Calculations on Mn2TlSbTe (Cmcm) with r2SCAN yield a density of 6.57 g/cm³, an energy above competing phases of 10 meV/atom and a cohesive energy of 3.01 eV/atom.

With r2SCAN, we obtain for CsLuSn (P4/nmm) a magnetic moment of 0.00 μB per atom.

Calculations on U2Cu3Al (P63/mmc) with r2SCAN yield a density of 11.56 g/cm³, an energy above competing phases of 75 meV/atom, a cohesive energy of 4.43 eV/atom and a states at Fermi level of 0.98 per eV per atom. In the lab, it shows a density of 12.48 g/cm³ (MgZn2 type, X-ray).

Calculations on LiMnCrF6 (Immm) with PBE yield a computed least direct gap of 1.66 eV.

Calculations on TaSbO3 (P-1) with r²SCAN+D4 yield a density of 6.34 g/cm³ and an energy above competing phases of 157 meV/atom.

Calculations on CuZn2AlTe4 (I-42m) with r2SCAN yield an electronic permittivity by r2SCAN of 8.23.

With r²SCAN+rVV10, we obtain for KBaBiCl6 (P-31c) a volume of 33.8 Å³ per atom.

With r2SCAN, we obtain for BaAg2SnS4 (I222) a volume of 25.4 Å³ per atom. In experiments on it, the volume is 24.78 Å³/atom (diffraction).

Calculations on CsAlI4 (cesium tetraiodoaluminate) (Pnna) with HSEsol yield a computed least direct gap of 4.33 eV, a computed band gap with spin-orbit coupling of 4.18 eV, a density of 3.85 g/cm³ and an energy above competing phases of 17 meV/atom.

With r²SCAN+rVV10, we obtain for Ta4SiTe4 (P4/mcc) a magnetic moment of 0.00 μB per atom.

Calculations on LiMg4Ni2Sb3 (P3m1) (no spin) with r2SCAN yield a formation energy of -0.29 eV per atom.

With r²SCAN+U, we obtain for Li2Ni3O5 (C2/m) a volume of 8.5 Å³ per atom.

With HSE06, we obtain for Cs3AgSe (Pnma) a computed band gap of 1.97 eV.

Calculations on K2Be(SO4)2 (P3) with HSE06 yield a volume of 15.6 Å³ per atom.

Calculations on Ruddlesden-Popper Sr4Fe3O10 with r2SCAN yield a density of 5.53 g/cm³, an energy above competing phases of -3 meV/atom, a cohesive energy of 5.30 eV/atom and a states at Fermi level of 0.11 per eV per atom.

With r²SCAN+rVV10, we obtain for Cs3Mg2ZnBi3 (Cmme) a magnetic moment of 0.00 μB per atom.

With r2SCAN, we obtain for LuOI (P4/nmm) a volume of 23.6 Å³ per atom. Experiment gives LuOI (P4/nmm) a volume of 22.80 Å³/atom (293 K, diffraction).

Calculations on CoPS (cobalt phosphosulfide) (Pmn21) with HSE06 yield a computed least direct gap of 1.89 eV.

With r2SCAN, we obtain for Cu2Al3 (P-3m1) a magnetic moment of 0.00 μB per atom.

With HSE06, we obtain for SbI3Br2Cl6 (P-1) a computed band gap of 1.81 eV.

Calculations on SO3 (sulphur trioxide) (Cc) with r²SCAN, from the elastic constants yield a longitudinal sound speed of a polycrystal of 3.11 km/s, a shear sound speed of a polycrystal of 1.83 km/s and a Debye temperature from the elastic constants of 215 K.

Calculations on NaCoSnO4 (P3) with r2SCAN yield a magnetic moment of 0.00 μB per atom.

With r2SCAN, we obtain for TlBiF6 (Pmn21) a volume of 13.2 Å³ per atom.

Calculations on NdIrSi (P213) with PBE yield a density of 9.43 g/cm³, an energy above competing phases of 1 meV/atom and a states at Fermi level of 0.29 per eV per atom.